Calculated properties

When Co (Fm-3m) is measured, the saturation moment per atom is 1.7 μB (fcc, bulk phase value). Calculations on β-Co with DFT (LDA) yield a net moment of 1.51 μB/atom. Experimentally, CoPt (P4/mmm) has a saturation moment per atom of 1.2 μB (magnetization). Calculations on Bh CoPt (space group P-6m2, #187) with vdW-DF-C09 yield a net moment of 1.10 μB/atom. With PBE+U, we obtain for Pb2CoVO6 (space group C2/m) a net moment of 0.00 μB/atom. With optB88-vdW, we obtain for Zr3V2S2Se8 (space group P3m1) a net moment of 0.14 μB/atom.